## orthorhombic Si$_2$N$_2$O (disilicon dinitride oxide) [Cmc2$_1$, #36], uniaxial strain ε = +2% along [010]
DFT (PBE) results
longest distance from Si to its first shell of neighbours: 1.750 Å
mean transverse strain: -0.356 %

## NaLaZr2O6 [I-42m]
SevenNet-l3i5 (machine-learned potential) results
energy of formation: -3.11 eV/atom

## tetragonal Mo$_3$W [P4/mmm, #123]
LAK results
density of states within about 0.2 eV of the Fermi level: 0.477 states/eV per atom

## FeVO4 [Cmcm]
PET-OMat-S (machine-learned potential) results
volume: 12.4 Å³/atom
observed: volume = 11.86 Å³/atom (diffraction)

## monoclinic In$_2$N$_5$Sc$_3$ [C2/m, #12]
DFT (r2SCAN) results
remark: doubtful: it includes the strain energy of another functional's geometry
energy of formation: -1.28 eV/atom

## tetragonal CrGaMn$_2$N [P4/mmm, #123], under biaxial strain of -3% in the (001) plane
rVV10 results
density of states within about 0.2 eV of the Fermi level: 0.813 states/eV per atom
spin polarisation near the Fermi level: -0.96 %
largest spin moment on one atom: 1.168 μB

## monoclinic Ni$_3$PdPt$_2$Si$_2$ [Pm, #6]
DFT (PBEsol) results
energy of formation: -0.53 eV/atom

## rhombohedral YFeO$_3$ (yttrium orthoferrite) [R-3c, #167]
DFT (PBE) results
density of states within about 0.2 eV of the Fermi level: 0.629 states/eV per atom
spin polarisation near the Fermi level: -65.42 %
largest spin moment on one atom: 2.622 μB

## rhombohedral MoN$_2$Zr [R-3m, #166]
DFT (r2SCAN) results
volume: 11.1 Å³/atom

## SiC [P3m1], at 2 GPa
DFT (LDA) results
volume: 10.0 Å³/atom
observed: SiC (R3m) at ambient pressure: volume = 10.35 Å³/atom (diffraction)

## tetragonal HfMoO$_8$Zr$_2$ [P-4m2, #115]
HSE06@PBE results
computed band gap: 2.46 eV

## TiV3O8 [Cmmm]
hybrid DFT (HSE06) results
largest spin moment on one atom: 0.837 μB